Simulation summary

With PBE, we obtain for HfTiN2 [P1] a lattice constant a of 3.127 Å, a lattice constant b of 5.415 Å and a lattice constant c of 8.203 Å. Calculations on RuNiSi4 [Cmmm] (biaxial ε∥ = +3% in (110) ∥ {100}_cubic) with PBE yield a lattice constant a of 5.285 Å, a lattice constant b of 5.655 Å and a lattice constant c of 5.846 Å. With PBEsol, we obtain for Zn(Cd) (site 6 of 6) in Cd3SSeTe [P3m1] (1-in-18 replacement) a lattice constant a of 4.312 Å, a lattice constant c of 21.31 Å, a mean distance from the doped site to its 4 nearest neighbours of 2.480 Å and a change in volume per atom of -1.227 %. Calculations on Nb(Zr) (next to 6 Te) in Zr2SeTe3 [P3m1] (12.5% Nb-doped) with PBE+D3(BJ) yield a lattice constant a of 3.783 Å, a lattice constant c of 13.31 Å, a mean distance from the doped site to its 6 nearest neighbours of 2.818 Å and a change in volume per atom of -2.163 %. Calculations on NbP [I41md] with r2SCAN yield a lattice constant a of 3.336 Å, a lattice constant c of 11.45 Å, a density of 6.457 g/cm³, a mean distance to the nearest neighbour of 2.539 Å and a mean distance from Nb to its 6 nearest neighbours of 2.541 Å. Experiment gives it a = 3.335, c = 11.379 Å (non-centrosymmetric tetragonal, 300 K, powder XRD) and a density of 6.5 g/cm³ (tetragonal, 298 K). With r2SCAN, we obtain for antifluorite Li2Se a lattice constant a of 5.975 Å, a density of 2.892 g/cm³, a mean distance to the nearest neighbour of 2.587 Å and a shortest distance between two atoms of 2.587 Å. Measurements on Li2Se (Fm-3m) find a = 6.002 Å (antifluorite) and a density of 2.83 g/cm³ (fluorite, X-ray). With PBE, we obtain for Si [Ia-3] a lattice constant a of 6.660 Å, a density of 2.526 g/cm³, a mean distance to the nearest neighbour of 2.338 Å and a shortest distance between two atoms other than H of 2.338 Å. Experiment gives Si (Ia-3) a = 6.62 Å (Si (III), bcc, metastable at atmospheric pressure, recovered after decompression) and a density of 2.559 g/cm³ (Si-III (gamma), cubic, metastable, after pressure release). Calculations on Ga(Zn) in Mg3ZnO4 [Pm-3m] (1-in-4 replacement) with PBE yield a lattice constant a of 4.296 Å, a mean distance from the doped site to its 6 nearest neighbours of 2.078 Å and a change in volume per atom of 1.692 %.